First-principles data

With r2SCAN+rVV10, we obtain for the (11-20) rhombohedral FePdSi4 surface [R-3m, #166] (7.5-Å-thick slab) an electronic density of states near the Fermi level (within about 0.2 eV) of 0.491 states/eV per atom.

With PBE+D3, we obtain for V_Al (q = 0) in aluminium arsenide (supercell of 54 atoms) (remark: doubtful: the moment doesn't fit the electron count, so bands are partly filled on this k-mesh) a total spin moment ms of the cell of 1.249 μ_B and a maximum spin magnetic moment on a single atom of 0.094 μ_B.

With rev-vdW-DF2, we obtain for a nanosheet of trigonal Sc2Ge2S5 [P-3m1, #164] (1-layer) a formation enthalpy of -1.24 eV/atom.

Calculations on monoclinic Hf6SnSiO16 [C2/m, #12] with GGA-PBE yield a ρ of 8.435 g cm⁻³, a mean nearest-neighbour distance of 2.010 Å, an a of 13.50 Å, a cell length b of 6.349 Å, a unit-cell parameter c of 9.555 Å and a ∠(a, c) of the conventional cell of 134.9 deg.

With SevenNet-l3i5 (machine-learned potential), we obtain for V_O (q = 0) (site 1 of 2) in orthorhombic ordered Ge0.5Si0.5O2 [C222_1, #20] (24-atom cell, μi = μi(pure element)) a ΔEf of 4.02 eV.

With GGA-PBEsol, we obtain for hexagonal silver(I) chloride [P6_3mc, #186] a formation enthalpy of -0.40 eV/atom. In experiments on AgCl (Fm-3m), the formation enthalpy is -127 kJ/mol (298.15 K).

Calculations on cubic ZrGeSi4N8 [F-43m, #216] with GGA-PBE (remark: doubtful: it includes the strain energy of another functional's geometry) yield a formation enthalpy of -0.76 eV/atom.

With GGA-PBEsol, we obtain for monoclinic CGe4Si7 [Cm, #8] an electronic density of states near the Fermi level (within about 0.4 eV) of 0.113 states/eV per atom.

Calculations on the (101) tetragonal zirconium oxide surface [P4_2/nmc, #137] (11.8-Å-thick slab) with LDA yield a calculated minimum vertical band gap of 3.638 eV. Experiment gives ZrO2 (tetragonal, P42/nmc) a smallest direct gap of 5.87 eV (film, nanostructure, 5 nm layers in Al2O3 nanolaminate, Al2O3 absorption subtracted, optical transmission and reflection).

With r²SCAN, we obtain for the (100) orthorhombic rubidium aluminate surface [Pna2_1, #33] (8.5-Å-thick slab) (remark: doubtful: it includes the strain energy of another functional's geometry) a surface energy γ of 0.76 J/m².

With LDA, we obtain for β-H2NiO2 (ε_biaxial = +0.75%, strain plane (0001)) a maximum spin magnetic moment on a single atom of 1.588 μ_B. Experimentally, unstrained H2NiO2 (beta, brucite type, P-3m1) has an ordered moment of 2 μB (powder, for Ni, neutron diffraction).

With PBE+D2, we obtain for NbOBrI [C2] a calculated minimum vertical band gap of 0.872 eV.

With PBEsol+D3(BJ), we obtain for the (11-20) surface of GaAlInP3 [P3m1] (9.9 Å film) a VBM depth below vacuum of 5.39 eV.

Calculations on orthorhombic ordered W0.2Mo0.8 [Fmmm, #69] with PET-MAD-S 1.6 (machine-learned potential) yield a formation enthalpy of 0.00 eV/atom.

With revTPSS, we obtain for the (100) orthorhombic Ga2AlSbAs2 surface [Imm2, #44] (4.1-Å-thick slab) a CBM depth below vacuum of 3.88 eV.

With r²SCAN, we obtain for V_Ba (q = 0) in orthorhombic barium tin oxide [Cmmm, #65] (biaxial ε∥ = -1.2% on (110), 30 atoms/cell) a total spin moment ms of the cell of 2 μ_B and a maximum spin magnetic moment on a single atom of 0.134 μ_B.